Simulation summary

tetragonal InGa₃Al₂N₆ in No. 115, Zn_In defect, substitution level 1/4
functional: PET-OMat-S (machine-learned potential)
substitution energy: 0.27 eV

YPdAl in P31m, Zn substituting for Pd (9-fold site), 1 in 9
functional: r2SCAN
density of states within about 0.4 eV of the Fermi level: 0.617 states/eV per atom

gamma-GaSe in R3m, sheet, 2 layers
functional: PBE+D3(BJ)
cleavage energy: 0.31 J/m²

monoclinic Mg₈ZnCdO₁₀ in No. 10
functional: PBE
formation energy: -2.39 eV per atom

potassium chloride, Te_Cl defect, substitution level 1/16
functional: PBEsol
theoretical widest gap near the Fermi level: 3.463 eV
theoretical gap between filled and empty levels: 0.000 eV
observed: undoped KCl (rock salt, Fm-3m): band gap 8.7 eV (mostly low-temperature values)

tetragonal LaPt₂GeSi in No. 129, (100) facet, 8.7-Å-thick slab
functional: PBE
surface energy: 1.09 J/m²

monoclinic La₂Ti₂SiO₉ in No. 12, Siᵢ[0] defect, relative to the pure elements, supercell of 28 atoms
functional: SevenNet-l3i5+D3(BJ) (machine-learned potential)
formation energy: 3.13 eV

tetragonal Li₄RhH₄ in No. 87, Pd_Rh defect, substitution level 1/4
functional: r2SCAN
density of states within about 0.4 eV of the Fermi level: 0.114 states/eV per atom

WMoSe4 in Pmma, sheet, 1 layer
functional: LDA
electron affinity: 3.95 eV

tetragonal PZT 50/50 in No. 99, Al_Pb defect, substitution level 1/6
functional: PBEsol
lattice constant a: 5.665 Å
lattice constant c: 4.205 Å
mean distance from the doped site to its 4 nearest neighbours: 1.819 Å
change in volume per atom: -0.280 %

trigonal NbMoSSe₃ in No. 156, Br_Se defect (site 1 of 3), substitution level 1/12
functional: optB88-vdW
density of states within about 0.4 eV of the Fermi level: 0.503 states/eV per atom

monoclinic Mn₂Fe₃ in No. 12
functional: PBEsol
volume: 10.7 Å³ per atom

orthorhombic Ti₂CSi in No. 31, (100) facet, 4.5-Å-thick slab
functional: PBEsol
density of states within about 0.2 eV of the Fermi level: 0.728 states/eV per atom

monoclinic Sc₃GaBAl₃N₈ in No. 6
functional: PBEsol
hole mass (harmonic mean over directions): 1.575 m_e

monoclinic magnesium metavanadate in No. 12, (110) facet, 6.4-Å-thick slab
functional: r2SCAN
surface energy: 0.66 J/m²

trigonal SnSi₃C₂Ge₂ in No. 156
functional: PW91
remark: doubtful
density of states within about 0.4 eV of the Fermi level: 0.105 states/eV per atom

orthorhombic RuPt₂NiAl₄ in No. 47
functional: PBE
formation energy: -0.84 eV per atom

ordered W₀.₅Mo₀.₅Si₂, (100) surface slab, ~8 Å slab cut parallel to {001} of the tetragonal parent structure, with Ge occupying the outermost Si sites
functional: AM05
density of states within about 0.2 eV of the Fermi level: 0.586 states/eV per atom

titanium monoxide, (101̄1) surface slab, thickness: approx. 7 Å
functional: PBEsol
theoretical band gap: 0.00 eV

PVC₂, freestanding sheet
functional: HSEsol
electron affinity: 6.21 eV

cubic ordered GaSb₀.₂₅As₀.₇₅ in No. 215, As_Sb[0] defect, supercell size: 32 atoms
functional: PBE
mean outward shift of the defect site's first shell of neighbours: -0.121 Å
largest shift of a host atom: 0.121 Å

W2MoS5Se in Cm, sheet, 2 layers
functional: r2SCAN+D3(BJ)
hole mass (harmonic mean over directions): 1.022 m_e

silver
functional: PBEsol
volume: 16.6 Å³ per atom
observed: volume 16.87 Å³/atom (diffraction)

trigonal Pb₂SnS₂Se in No. 156, (112̄0) facet, 6.4-Å-thick slab
functional: r2SCAN
ionization potential: 4.47 eV

MnHg2S3 in I-4m2
functional: PBEsol
lattice constant a: 4.031 Å
lattice constant c: 17.19 Å

cubic PdCd₃ in No. 221, (111) facet, 4.8-Å-thick slab
functional: MACE-MPA-0 (machine-learned potential)
surface energy: 0.52 J/m²

rock salt strontium sulfide
functional: PBE+D3(BJ)
volume: 27.2 Å³ per atom
observed: volume 27.14 Å³/atom (diffraction)

chalcopyrite cadmium silicon arsenide
functional: HSE06@PBE
theoretical band gap: 1.03 eV
observed: band gap 1.55 eV (chalcopyrite)

orthorhombic PdNiGe₂ in No. 31, (100) facet, 3.6-Å-thick slab
functional: PW91
density of states within about 0.2 eV of the Fermi level: 0.586 states/eV per atom

hexagonal Ge₃Hf₃N₈ in No. 174, Bi_Ge defect, substitution level 1/6
functional: LDA
remark: doubtful
net spin moment of the cell: 0.333 μB
largest spin moment on one atom: 0.043 μB

In3GaN4 in Pm
functional: PBEsol
remark: doubtful: the gap is so narrow that the bands may be crossed or inverted
theoretical band gap: 0.03 eV

fluorite-type PtIn₂, (111) facet, 3.7-Å-thick slab
functional: PBE
remark: doubtful
density of states within about 0.2 eV of the Fermi level: 0.653 states/eV per atom